DFT results

compound	symmetry	lab value	method	volume per atom [Å3/atom]
Ba<sub>2</sub>NI	R-3m, rhombohedral	-	DFT (PBE)	32.3
Co<sub>4</sub>AsP<sub>3</sub>	Pm, monoclinic	-	r2SCAN meta-GGA	11.8
Fe2B2O5	P-1	-	r²SCAN+rVV10	9.9
IrSn4	P3121	IrSn4 (I41/acd): volume 22.66 Å³/atom (diffraction)	DFT (PBE)	23.9